Measurements on SiO2 (amorphous) find a mean surface energy of 0.259 J/m² (296 K, heat of solution). PBE predicts that the (001) surface of stishovite (silica) (slab thickness = 8.1 Å) has a surface energy σ of 2.5 J m-2.
In the lab, GaN (P63mc) shows a volume of 11.52 Å³/atom (diffraction). PET-OMat-S (machine-learned potential) predicts that gallium nitride (GaN) has an average volume per atom of 12 Å^3/atom.
PBE predicts that neutral V_Mg in InGaMgO4 (space group #160) (28-site supercell) has an average outward displacement of the defect's nearest neighbors of 0.157 angstrom and a largest host-atom relaxation distance of 0.182 angstrom.
EAM (force field) gives the (10-10) surface of CoNi (space group #166) (slab thickness = 4.9 Å) a surface energy σ of 2.1 J m-2.
PBEsol gives Ti substituting for Hf (next to 6 N) in Hf4CN3 (space group Pm-3m) (1 in 16) an energy of substitution of 0.4 eV.
MACE-MPA-0 (machine-learned potential) gives Pd4Au3Ag2In3 (space group #44) a bulk modulus B of 109 GPa.
r2SCAN predicts that the (100) surface of Cd2SeTe (space group Pmn21) (8.9 Å film) has an ionization energy of 5.9 eV.
PBEsol predicts that neutral V_O (next to 1 Ge and 2 Si) in GeSiO4 (space group #14) (36-atom supercell, referenced to the pure elements) has a formation enthalpy of 5.4 eV.
PBE gives ScVC2 (space group #166) a formation energy of -0.5 eV/atom.
PBE+D3 gives neutral V_Cl (5-fold site) in Suzuki-type Li6MgCl8 (space group #225) (30-site supercell) a total magnetic moment per cell of 1 μB and a maximum spin magnetic moment on a single atom of 0.053 μB.
PBEsol predicts that BaHgPb (space group #12) has a lattice constant a of 12.00 angstrom, a lattice constant b of 5.246 angstrom, a lattice parameter c of 8.412 angstrom and a β (conventional cell) of 133.7 degrees.
r²SCAN+D4 gives In2GaAlAs4 (space group Pmm2) a θD^el of 301.3 K.